Simulation summary

| formula | symmetry | system | functional | remark | result | observed |
|---|---|---|---|---|---|---|
| rock-salt lanthanum phosphide | - | ε_biax = -1.5% in the (001) plane | PBE+D3(BJ) | - | E_strain 8.149 meV atom⁻¹; average of the two in-plane principal stresses (tension taken as positive) -3.325 GPa | - |
| Ag2Ni3Sn2 | C2/m | - | revPBE | - | electronic DOS in a window of about ±0.2 eV centered on the Fermi energy 0.640 states/eV per atom | - |
| stannite Cu2CdSiTe4 | I-42m | +2.4% uniaxial strain along [110], other dimensions held | PET-OMAD-S (machine-learned potential) | - | E_strain 4.148 meV atom⁻¹; uniaxial stress (+ tensile, − compressive) 1.995 GPa | - |
| D022 tantalum trialuminide | - | under an applied pressure of 4 GPa | vdW-DF-C09 | - | V/N 15.3 Å³ per atom | TaAl3 (I4/mmm) at ambient pressure: volume = 15.75 Å³/atom (293 K, diffraction) |
| Al1 B1 N1 P1 | P3m1 | ε_biax = +2% in the (0001) plane | PBE | - | E_strain 11.52 meV atom⁻¹; average of the two in-plane principal stresses (tension taken as positive) 7.760 GPa | - |
| Hf1 O6 Pb2 Ti1 | Pmm2 | ε_biax = +0.5% in the (001) plane | PET-MAD-S 1.6 (machine-learned potential) | without LO-TO splitting | highest optical phonon frequency at Γ 706 cm^-1 | - |
| Re1 S4 W1 | Cm | +3% biaxial strain parallel to (100), zero out-of-plane strain | PBEsol | doubtful: the average over energy may be far from the value at the Fermi level itself, and can even change the other way | electronic DOS in a window of about ±0.2 eV centered on the Fermi energy 0.479 states/eV per atom | - |
| K2SnTe3 | Cmce | -2.25% biaxial strain in the (010) plane | PBE | - | computed minimum vertical band gap 1.051 eV | - |
| O6 Re1 Sr2 Ti1 | Fm-3m | - | PBE | - | total magnetic moment per atom 0.00 Bohr magnetons per atom | - |
| Hf3W3CN5 | P3m1 | - | PBE | - | V/N 11.0 Å³ per atom | - |
| ZrO2 (zirconia) | P4_2/nmc | under an applied pressure of 8 GPa | PET-MAD-S 1.6 (machine-learned potential) | - | V/N 10.8 Å³ per atom | ZrO2 (P42/nmc) at ambient pressure: volume = 11.13 Å³/atom (diffraction) |
| V1 W3 | Cmmm | +2.4% biaxial strain parallel to (010), zero out-of-plane strain | PBEsol | without LO-TO splitting | highest optical phonon frequency at Γ 240 cm^-1 | - |